DFT results

At the DFT (PBEsol) level, ordered AlP0.75Sb0.25 (Cm) (using the Ga4P3Sb cell parameters) shows a calculated E_gap of 0.6 eV. At the DFT (PBEsol) level, TiSiC2 (R3m) (using the ZrSiC2 cell parameters) (remark: doubtful) shows an ε(0) of 22. According to PET-OMat-S+D3(BJ) (machine-learned potential), stannite Cu2ZnSnS4 has a formation enthalpy of -0.5 eV per atom. When Cu2ZnSnS4 (I-4) is measured, the formation enthalpy is -467.6 kJ/mol, or -0.6058 eV/atom. According to DFT (PBE), B3NP2 (P3m1) (uniaxial [11-20] strain of +0.75%) has a mean transverse normal strain of -0.140 %. According to DFT (PBEsol), ordered Ba0.5Sr0.5Zr0.5Ti0.5O3 (P42/m) has a volume of 13 Å^3/atom. At the SevenNet-l3i5 (machine-learned potential) level, GeGa2Te4 (I-4m2) (remark: without LO-TO splitting) shows a highest Γ-point phonon frequency of 136 cm-1. At the EAM (force field) level, khatyrkite (Al2Cu) (under biaxial strain of +3% in the (001) plane) shows an energy relative to the unstrained structure of 16.40 meV atom⁻¹ and a mean in-plane normal stress in the tension-positive convention of 5.677 GPa. According to PET-OMAD-S (machine-learned potential), InGa2AsBi2 (Cm) has an isotropic shear modulus μ (Hill approximation) of 18.79 GPa, an aggregate Young's modulus Y (VRH) of 49.22 GPa, a νH of 0.310, a longitudinal wave speed cL in a polycrystal of 3.157 km s⁻¹, a S-wave velocity of the polycrystalline material of 1.658 km s⁻¹ and an elastic-constant Debye temperature TD of 177.2 K. According to SevenNet-l3i5 (machine-learned potential), ordered Sn1.5GeSi0.5N4 (Pm) (uniaxial [100] strain of +0.75%) has an energy relative to the unstrained structure of 0.248 meV atom⁻¹ and a stress along the uniaxial loading direction (positive for tension) of 0.744 GPa. According to r2SCAN+rVV10, ordered NbW0.5Mo0.5Se4 (Pmm2) has a density of states within about 0.4 eV of the Fermi energy of 0.439 states/eV per atom. According to mBJ, ordered Ba0.5Sr0.5HfO3 (Amm2) (under biaxial strain of +2% in the (001) plane) has an electron effective mass m* of 0.54 m_0. According to DFT (PBEsol), rutile NbO2 (remark: doubtful) has a formation enthalpy of -2.6 eV per atom. When it is measured, the formation enthalpy is -797 kJ/mol, or -2.75 eV/atom (rutile type). At the MACE-MPA-0 (machine-learned potential) level, MoRu2Co (P4/mmm) (remark: without LO-TO splitting) shows a highest Γ-point phonon frequency of 175 cm-1. At the DFT (r2SCAN) level, InGaAl2P4 (Pm) (-1.5% uniaxial strain along [010]) shows a calculated minimum direct band gap of 1.889 eV. At the mBJ level, BaMnO3 (R3m) ((0001) in-plane biaxial strain of +4.5%, no out-of-plane cell relaxation) shows a net spin moment of 0.2 Bohr magnetons per atom. At the BLYP level, MgMn2Se3 (Cmcm) (+3% biaxial strain in the (001) plane) shows a calculated minimum direct band gap of 0.726 eV. According to DFT (r2SCAN), YTaAg3Ga3 (P-4m2) ((110) in-plane biaxial strain of +1.5%, no out-of-plane cell relaxation) has a calculated E_gap of 0.0 eV. According to DFT (r2SCAN), BeSc2P2S (P-6m2) (pressurized to 3 GPa) has a calculated minimum direct band gap of 1.345 eV. At the DFT (r2SCAN) level, SnGe2S2O4 (P1) shows an a of 4.961 Å, a b of 5.909 Å, a length of lattice vector c of 5.997 Å, a mass density of 4.049 g/cm³ and a mean NN distance of 1.871 Å. According to vdW-DF-C09, SbSeS (C2/m) has an electron effective mass m* of 0.24 m_0. At the DFT (PBEsol) level, WSb2 (Pnnm) shows a volume of 22 Å^3/atom. At the vdW-DF-cx level, YAlO3 (R32) shows a formation enthalpy of -3.3 eV per atom. As measured, YAlO3 (perovskite, Pnma) has a formation enthalpy of -1813.4 kJ/mol (298 K). At the DFT (PBE) level, CdHgAsBr (R3m) (uniaxial [0001] strain of -2.4%) shows a volume of 33 Å^3/atom. According to PET-OMat-S (machine-learned potential), ordered Hf0.5Ti0.5N (P-3m1) has an elastic stiffness c44 of 101.9 GPa, a νH of 0.273, a longitudinal wave speed cL in a polycrystal of 6.478 km s⁻¹, a S-wave velocity of the polycrystalline material of 3.622 km s⁻¹ and an elastic-constant Debye temperature TD of 537.4 K. According to PBE+D4, rhombohedral Bi2Se3 (R-3m) has a calculated E_gap of 0.1 eV. Experimentally, Bi2Se3 (R-3m) has a band gap of 0.3 eV (rhombohedral, single crystal). According to DFT-LDA, nevskite (BiSe) (P-3m1) (under biaxial strain of +0.5% in the (0001) plane) has a volume of 28 Å^3/atom. Experimentally, unstrained BiSe (Fm-3m) has a volume of 26.87 Å³/atom (diffraction). At the MACE-MPA-0 (machine-learned potential) level, In2NAs (P-4m2) shows a volume of 22 Å^3/atom. At the PW91 level, In2CTe (R3m) (under biaxial strain of +1% in the (0001) plane) shows a calculated E_gap of 0.0 eV. At the PET-OMat-S (machine-learned potential) level, ordered PtGe0.25Si0.75 (Cm) (strained +4.5% in shear between [100] and [001]) shows an energy relative to the unstrained structure of 8.893 meV atom⁻¹ and a shearing stress (τ) of 3.962 GPa. At the PET-MAD-S 1.6 (machine-learned potential) level, Ca2BiCl (P3m1) shows a minimum optical phonon frequency ω_min at the Γ point (imaginary modes negative) of 64.90 cm-1. According to DFT (PBE), ordered Sn0.25Si0.25Ge0.5 (P3m1) (uniaxial [11-20] strain of +2.4%) has an energy relative to the unstrained structure of 4.379 meV atom⁻¹ and a stress along the uniaxial loading direction (positive for tension) of 2.184 GPa. According to DFT (PBEsol), RuPd2Co3Si3 (Amm2) has a volume of 12 Å^3/atom.